Computed values

beryllium fluoride (I-4m2) was studied in r²SCAN, where its cell volume per atom equals 13.5 Å^3/atom. In the lab, BeF2 (P6222) shows a volume of 12.43 Å³/atom (diffraction). Within r²SCAN, PdSn (Pnma) is found to have a cell volume per atom of 19.5 Å^3/atom. When PdSn (Pnma) is measured, the volume is 18.74 Å³/atom (diffraction). Within r2SCAN+rVV10, BeCN2 (Pmmn) is found to have a cell volume per atom of 8.9 Å^3/atom. Within r2SCAN+U, Ag4Mn3O8 (P4132) is found to have a cell volume per atom of 12.3 Å^3/atom.